First-principles data

* CdHgS2 (P-4m2): Stillinger-Weber (force field) shear modulus (Hill average) 32.34 GPa, Young's modulus (Hill average) 83.16 GPa, elastic constant C11 110.7 GPa, elastic constant C12 34.88 GPa, elastic constant C13 47.77 GPa, elastic constant C33 99.89 GPa
* B₂NP (P6̄m2, hexagonal), pressurized to 3 GPa: HSE06@PBE calculated smallest direct gap 0.653 eV
* LaIr₃Si₂ (P6/mmm, hexagonal): SevenNet-l3i5 (machine-learned potential) formation energy -0.96 eV/atom
* layered perovskite K₂MgF₄: DFT (PBE) calculated smallest direct gap 6.894 eV
* anti-CdCl2-type dicesium oxide, -1% (0001) biaxial strain: WC volume 34.2 Å³/atom [experiment: unstrained Cs2O (R-3m): volume = 33.10 Å³/atom (diffraction)]
* Hf₂RuNi (P4/mmm, tetragonal): LDA+SOC density of states within about 0.2 eV of the Fermi level 0.714 states/eV per atom
* PtCo₃SnS₂ (R3̄m, rhombohedral), ε = +1.6% along [0001], all other strain components zero: DFT (PBEsol) magnetic moment 0.40 μB/atom
* Ti₄NbN₅ (R3̄m, rhombohedral), uniaxial strain ∥ [0001]: +1.5%: SevenNet-0 (machine-learned potential) energy relative to the unstrained cell 1.363 meV/atom, uniaxial stress, positive in tension 2.995 GPa